{"compound": "lanthanum copper manganese sulfide La4Cu6MnS10", "space_group": "P-1", "method": "r2SCAN+rVV10", "a [Å]": 6.548, "b [Å]": 7.283, "unit-cell edge length c [Å]": 8.787, "lattice angle α [degrees]": 83.53, "unit-cell angle β [degrees]": 74.29, "γ [degrees]": 89.92}
{"compound": "KTP-type RbTiO5P", "method": "revTPSS", "bulk modulus B [GPa]": 83}
{"compound": "tin fluoride SnF4", "space_group": "I4/mmm", "method": "revPBE+D3", "a [Å]": 4.162, "unit-cell edge length c [Å]": 8.293, "measured": "a = 4.05, c = 7.93 Å (tetragonal)"}
{"compound": "zinc bromide ZnBr2", "space_group": "I4_1/acd", "method": "PET-OMATPES (a learned potential that was trained on r2SCAN), at its own relaxed structure and not DFT's", "mean atomic volume [Å³ per atom]": 31.0, "measured": "volume = 29.42 Å³/atom (diffraction)"}
{"compound": "ReO3-type ScF3", "method": "r2SCAN+rVV10", "a [Å]": 4.022, "measured": "a = 4.01 Å (cubic, A-site-vacant perovskite)"}
{"compound": "orthorhombic PdSe2", "method": "revTPSS", "mean atomic volume [Å³ per atom]": 21.7, "measured": "volume = 21.20 Å³/atom (diffraction)"}
{"compound": "A15 PbNb3", "space_group": "Pm-3n", "method": "GGA-PBE", "heat of formation [eV per atom]": 0.12, "measured": "formation enthalpy = -41.6 kJ/mol (high-temperature direct synthesis calorimetry)"}
{"compound": "wolframite-type WMgO4", "space_group": "P2/c", "method": "RPBE", "a [Å]": 4.789, "b [Å]": 5.831, "unit-cell edge length c [Å]": 5.009, "unit-cell angle β [degrees]": 90.81, "measured": "a = 4.688 Å (single crystal, 293 K, single-crystal X-ray diffraction, on the paper's own axes)"}